Sc2Ga3 [Fdd2, No. 43]; r2SCAN; bulk modulus 89 GPa
Ca4Ni2RuC5 [C2], (001) surface, no spin; r2SCAN; work function 2.21 eV
Nd2ZnIrO6 [P21/c, No. 14]; r2SCAN (remark: 4f moments left out); largest atomic moment 0.45 μB; magnetisation 0.00 T; lead of parallel spins over the best other order -3 meV per magnetic atom [experimental value: ordered moment 2.4 μB (monoclinic double perovskite, for Nd, 4 K, neutron powder diffraction)]
Bi4Te2S [R-3m]; rev-vdW-DF2; volume 32.7 Å³ per atom
Ba2CaC6O6N6 [R-3]; r2SCAN; density 3.63 g/cm³; energy above competing phases -16 meV/atom; cohesive energy 6.03 eV/atom
Ba4ZrNb9O18 [I4/mmm, No. 139]; r2SCAN, from the optical spectrum; plasma energy of the free electrons 2.62 eV
La2In3Sn3 [Pmmm], (111) surface; r2SCAN; surface energy 0.70 J/m²
germanium diselenide [I-42d, No. 122]; HSE06; lattice thermal conductivity along a at 300 K by the Boltzmann equation in HSE06 3.59 W/(m K); lattice thermal conductivity along b at 300 K by the Boltzmann equation in HSE06 3.59 W/(m K); lattice thermal conductivity along c at 300 K by the Boltzmann equation in HSE06 4.45 W/(m K); free path beyond which half of the heat is carried at 300 K by the Boltzmann equation in HSE06 32.1 nm; mean lattice thermal conductivity with one isotope of each element at 300 K by the Boltzmann equation in HSE06 4.00 W/(m K); share of the heat-carrying phonons' scattering that is by four-phonon collisions at 300 K by the Boltzmann equation in HSE06 18.3 %